DFT results

Na4 O4 Sn1 (space group P-1), under uniaxial strain of -4.5% in the [001] direction, other dimensions fixed; PBEsol; average nearest-neighbor distance 2.107 angstrom; distance from sodium to the closest atom in its first coordination shell 2.236 angstrom; longest Na bond length in the first coordination shell 2.572 angstrom
ordered TaAs0.5P0.5 (space group Imm2); WC; D(E) averaged from about 0.2 eV below to about 0.2 eV above E_F 0.138 states/eV per atom
Au2Cu2In3Sn (space group Pmm2), +2% biaxial strain in the (010) plane; r2SCAN; average in-plane stress (σ_xx + σ_yy)/2 (tensile > 0) 0.521 GPa
C2 Si1 Ti2 V1 (space group P63mc); PBE; density 4.779 g/cm^3; average nearest-neighbor distance 2.167 angstrom; lattice parameter along the a axis 3.027 angstrom; c 17.41 angstrom; mean V-site bond distance (CN = 3) 2.038 angstrom
Mo3 Re1 S8 (space group P-6m2); GFN1-xTB (tight binding) (remark: doubtful: it relaxed to a cell whose proportions differ from the given one's by over 8%); V/N 17.7 A^3/atom
LiBeAs (space group P4/nmm), +1.5% biaxial strain in the (110) plane; SevenNet-0 (machine-learned potential) (remark: without LO-TO splitting); ω_max(Γ) 479 cm^-1
4H-Ge, under 8 GPa pressure; PBE; V/N 21.6 A^3/atom; vs experimental value: Ge (Fd-3m) at ambient pressure: volume 22.64 Å³/atom (298 K, diffraction)
Cd1 Pb1 S1 Se1 (space group P3m1), uniaxial strain ∥ [11-20]: -0.5%; SCAN; theoretical VBM–CBM gap 0.74 eV
WSiC2 (space group P3m1); PBE; D(E) averaged from about 0.2 eV below to about 0.2 eV above E_F 0.402 states/eV per atom
alpha-SnSe, +2.4% biaxial strain in (100), no Poisson relaxation; rev-vdW-DF2; average nearest-neighbor distance 2.777 angstrom; distance from tin to the closest atom in its first coordination shell 2.777 angstrom; longest Sn bond length in the first coordination shell 2.848 angstrom
AgLiCu2Te2 (space group P-3m1); PBE; density 6.939 g/cm^3; average nearest-neighbor distance 2.709 angstrom; lattice parameter along the a axis 4.339 angstrom; c 7.295 angstrom; mean Ag-site bond distance (CN = 6) 3.061 angstrom
Hf1 Se4 Ta1, sheet; PBE; D(E) averaged from about 0.2 eV below to about 0.2 eV above E_F 0.369 states/eV per atom
Ge2 Nb1 Si2 Zr1 (space group C2); LDA; D(E) averaged from about 0.2 eV below to about 0.2 eV above E_F 0.255 states/eV per atom
Al1 N1, (11-20)-plane biaxial strain: +2.4%; PBEsol; strain energy per atom 14.82 meV atom⁻¹; average in-plane stress (σ_xx + σ_yy)/2 (tensile > 0) 9.477 GPa
O4 Sc1 Ta1 (space group Pc), under 12 GPa pressure; TPSS (remark: doubtful); hole effective mass (harmonic mean over directions) 1.366 m₀
N4 Si2 Zr1 (space group R3m); PBEsol; V/N 10.4 A^3/atom